Simulation summary

- intermetallic NiPt (R-3m, rhombohedral): DFT-PBE ΔEf -0.06 eV/atom [experimental value: NiPt (P4/mmm): formation enthalpy -19 kJ/mol, or -0.096 eV/atom (298 K, calorimetry)]
- ordered In1.5Al0.5O3 (R3, rhombohedral): SevenNet-l3i5 (machine-learned potential) ΔEf -1.88 eV/atom
- LiAgCl3 (R3c): DFT-PBE ΔEf -0.93 eV/atom
- ordered HgSe0.8Te0.2 (I-4m2, tetragonal): PET-OMAD-S (machine-learned potential) ΔEf -0.18 eV/atom
- CdB2ZrO6 (R-3): revTPSS (remark: doubtful: it includes the strain energy of another functional's geometry) ΔEf -2.44 eV/atom
- InGa2AsBi2 (Cm): DFT-r2SCAN ΔEf -0.13 eV/atom
- TiVCN (R3m, rhombohedral): LAK (remark: doubtful: it includes the strain energy of another functional's geometry) ΔEf -1.09 eV/atom
- SnSi5 (P3m1): DFT-r2SCAN (remark: doubtful: it includes the strain energy of another functional's geometry) ΔEf 0.11 eV/atom
- Al2NP (P-3m1, trigonal): rev-vdW-DF2 ΔEf -0.37 eV/atom
- cobalt nickel silicide CoNi4Si10 (Immm, orthorhombic): r2SCAN+rVV10 (remark: doubtful: it includes the strain energy of another functional's geometry) ΔEf -0.41 eV/atom
- LaPt2GeSn (Pmm2, orthorhombic): MS2 (remark: doubtful: it includes the strain energy of another functional's geometry) ΔEf -0.98 eV/atom
- Fe2Co2Ni (R3m): DFT-r2SCAN (remark: doubtful: it includes the strain energy of another functional's geometry) ΔEf 0.03 eV/atom
- sillimanite (Al2SiO5): DFT (LDA) (remark: doubtful: it includes the strain energy of another functional's geometry) ΔEf -3.31 eV/atom [experimental value: formation enthalpy -623.7 kcal/mol (sillimanite, 298 K)]
- Ta2Zr3CN4 (I4/mmm, tetragonal): DFT-r2SCAN (remark: doubtful: it includes the strain energy of another functional's geometry) ΔEf -1.38 eV/atom
- B2 TiZn, relaxed from the CsCl structure type: MACE-MPA-0 (machine-learned potential) ΔEf -0.19 eV/atom
- gold selenide Au2Se3 (Fdd2, orthorhombic): DFT-r2SCAN (remark: doubtful) ΔEf -0.03 eV/atom
- Hg3SeTe2 (P3m1, trigonal): DFT (LDA) ΔEf -0.15 eV/atom
- AlB2N2P (P-6m2, hexagonal): DFT (LDA) ΔEf -0.28 eV/atom
- cubic Li3Bi: PBE+D3(BJ) ΔEf -0.59 eV/atom [experimental value: formation enthalpy -224 kJ/mol (BiF3 type (D0_3), 298 K)]
- GeWSe4 (P2/m): DFT (LDA) ΔEf -0.24 eV/atom
- SnSiGe2 (P3m1), P3m1 order with 33% unlike pairs: DFT-PBE ΔEf 0.09 eV/atom
- AuYS2 (P3m1): DFT-r2SCAN (remark: doubtful: it includes the strain energy of another functional's geometry) ΔEf -1.24 eV/atom
- tetragonal SrTiO3: DFT-PBE ΔEf -3.14 eV/atom [experimental value: SrTiO3 (Pm-3m): formation enthalpy -398.9 kcal/mol]
- ordered Ba0.5Ca0.5HfO3 (P4/mmm, tetragonal): DFT-r2SCAN ΔEf -3.56 eV/atom